Simulation summary

ordered Sn0.375Si0.625 (P-43m) was studied in GW (G0W0@PBE), where its calculated energy band gap equals 0.85 eV.
SnCdSeTe (Pmm2) (at the lattice parameters of PbCdSeTe) was studied in PBEsol, where its calculated energy band gap equals 0.00 eV.
Within HSE06, HgSO4 (Pmn21) is found to have a calculated energy band gap of 3.19 eV. In experiments on it, the band gap is 4.13 eV (298 K, UV-Vis-NIR transmittance).
Within GW (G0W0@PBEsol), MgSiO3 (R32) (+2.4% uniaxial strain along [1-100]) is found to have a calculated energy band gap of 7.28 eV. Measurements on unstrained MgSiO3 (enstatite, Pbca) find a band gap of 8.8 eV (300 K, normal-incidence specular reflectance).
Within SCAN, ordered PbSi0.5Ge1.5 (P3m1) ((0001) plane strained biaxially by +2%) is found to have a calculated energy band gap of 0.00 eV.
MgCdGa4O8 (F-43m) (+1% biaxial strain in the (001) plane) was studied in PBEsol, where its calculated energy band gap equals 1.99 eV.
ordered In0.5Al0.5P0.75As0.25 (R3m) was studied in HSE06, where its calculated energy band gap equals 1.52 eV.
Within HSE06, ordered W0.75Mo0.25S2 (P-6m2) is found to have a calculated energy band gap of 1.37 eV. As measured, W0.75Mo0.25S2 (alloy, P63/mmc) has a band gap of 2.27 eV (1 layer, 300 K, scanning tunnelling spectroscopy).
Within r²SCAN, Ni3Sn2Bi2 (C2/m) ((010) plane strained biaxially by -2%) is found to have a calculated energy band gap of 0.00 eV.
MnFe2 (Fmmm) (ε_biax = +1.6% in the (010) plane, all other strains zero) was studied in PBE, where its calculated energy band gap equals 0.00 eV.
Au3NbSe4 (P-43m) was studied in PBE+D3(BJ)-ATM, where its calculated energy band gap equals 0.52 eV.
Within HSE06@PBE, ordered Na0.5Li0.5NbO3 (R3) ((11-20) plane strained biaxially by -1.5%) is found to have a calculated energy band gap of 5.93 eV.
Within revPBE, a free-standing 2D crystal of WSe2 is found to have a calculated energy band gap of 1.49 eV.
A sheet of NbMoSe4 was studied in PBEsol, where its calculated energy band gap equals 0.00 eV.
Within HSE06@PBE, AlPS4 (P-42c) is found to have a calculated energy band gap of 3.50 eV.
ordered Ge0.25Si0.75 (P3m1) was studied in WC, where its calculated energy band gap equals 0.38 eV.
Within revTPSS, Ti2CuAl (Cmmm) (at 6 GPa) is found to have a calculated energy band gap of 0.00 eV.
Within GW (G0W0@PBE), SrAs2O6 (P-31m) is found to have a calculated energy band gap of 6.15 eV.
Within PBEsol, ordered Ga0.8Al0.2P0.2As0.8 (R3m) is found to have a calculated energy band gap of 0.80 eV.
Within GLLB-SC, 8H-SiC (P63mc) ((10-10) plane strained biaxially by +1.6%) is found to have a calculated energy band gap of 2.75 eV. In experiments on unstrained SiC (8H, P63mc), the band gap is 2.86 eV (indirect, exciton gap).
A free-standing 2D crystal of FePS4 (at the lattice parameters of NiPS4) was studied in PBE, where its calculated energy band gap equals 0.00 eV.
Within AM05, TaNbAsP (Pc) (+1.6% biaxial strain in the (010) plane, other dimensions held) is found to have a calculated energy band gap of 0.00 eV.
In3As2Sb (P3m1) was studied in PBE0 (remark: doubtful: the run may have ended in a false, metastable or unconverged electronic or spin state), where its calculated energy band gap equals 0.00 eV.
Within PBE, Hf2Zr2CN3 (R-3m) (ε_biax = +3% in the (0001) plane, all other strains zero) is found to have a calculated energy band gap of 0.00 eV.